## CdBiO2Cl [Cmcm]
HSE results
calculated lowest direct bandgap: 3.05 eV

## NH4SnI5 [P-42m]
HSE results
calculated lowest direct bandgap: 2.02 eV

## SrScCl5 [P212121]
r²SCAN results
calculated lowest direct bandgap: 4.03 eV

## Cs2ThF6 [P-3]
HSE results
calculated lowest direct bandgap: 8.53 eV
D_calc: 4.80 g/cm^3

## Na2Al2Si3C5 [R3m]
HSE results
calculated lowest direct bandgap: 2.19 eV
D_calc: 2.87 g/cm^3
energy above the convex hull of competing phases: 243 meV/atom

## Lu3SeSF5 [R3m]
HSE results
calculated lowest direct bandgap: 3.45 eV

## LuScB2O6 [R-3]
HSE results
calculated lowest direct bandgap: 6.59 eV

## MnHg3Te4 [P-43m]
HSE results
calculated lowest direct bandgap: 0.76 eV

## FeMn2NaO4 [I-4]
r2SCAN+U results
calculated lowest direct bandgap: 1.60 eV

## MgKSb [P4/nmm]
HSE results
calculated lowest direct bandgap: 1.87 eV

## VSi2O6 [P42/mnm]
GGA-PBE results
calculated lowest direct bandgap: 0.65 eV

## CuRbCl2 [C2/m]
HSE results
calculated lowest direct bandgap: 4.91 eV

## CdCuSi3As5 [P1]
HSE results
calculated lowest direct bandgap: 1.34 eV

## AlSrGeH [P3m1]
r2SCANh results
calculated lowest direct bandgap: 1.98 eV
D_calc: 4.04 g/cm^3
energy above the convex hull of competing phases: -61 meV/atom

## AuHg2Te2F [Pm]
r2SCAN+D4 results
calculated lowest direct bandgap: 1.38 eV

## PtPbF4 [I4/mcm]
HSE results
calculated lowest direct bandgap: 3.68 eV

## CuLiO2 [C2/m]
HSE results
calculated lowest direct bandgap: 2.89 eV
D_calc: 4.54 g/cm^3
energy above the convex hull of competing phases: 52 meV/atom

## Ti3Ba5O11 [Amm2]
HSE results
calculated lowest direct bandgap: 3.86 eV

## KFe2OF5 [Immm]
r2SCAN+U results
calculated lowest direct bandgap: 3.31 eV

## HBrO [Pnma]
optB86b-vdW results
calculated lowest direct bandgap: 1.53 eV

## Li2Mg(CO3)2 [R3], no spin
HSE results
calculated lowest direct bandgap: 6.74 eV
D_calc: 2.51 g/cm^3

## alpha-lithium gallium oxide [R-3m]
HSE results
calculated lowest direct bandgap: 6.12 eV
experiment: LiGaO2 (Pna21): band gap 5.6 eV (powder, optical band gap)

## Bi2OS2 [P4/nmm]
HSE results
calculated lowest direct bandgap: 1.28 eV
experiment: band gap 0.99 eV (tetragonal layered, CeOBiS2 type, powder, diffuse reflectance)

## CeNaCs2F6 [Fm-3m]
r2SCAN+U results
calculated lowest direct bandgap: 2.38 eV

## VAg2KS4 [Pma2]
HSE results
calculated lowest direct bandgap: 1.66 eV

## SrSiAs2 [I-42d]
r2SCANh results
calculated lowest direct bandgap: 1.84 eV
D_calc: 4.34 g/cm^3

## KBiIn2O6 [C2/m]
HSE results
calculated lowest direct bandgap: 3.22 eV

## MgBiO2Br [P4mm]
HSE results
calculated lowest direct bandgap: 4.37 eV

## CuGaS2 [Pmc21]
HSE results
calculated lowest direct bandgap: 1.90 eV
experiment: CuGaS2 (I-42d): band gap 2.49 eV

## β-InSe [P63/mmc]
HSE results
calculated lowest direct bandgap: 1.27 eV
experiment: band gap 1.34 eV (as the energy of the lowest free exciton, at 17 K, by optical absorption, on a single crystal)

## CuLiNaSb [F-43m]
HSE results
calculated lowest direct bandgap: 1.28 eV

## Al3TlTe5 [Cm]
HSEsol results
calculated lowest direct bandgap: 1.75 eV
D_calc: 5.01 g/cm^3
energy above the convex hull of competing phases: 29 meV/atom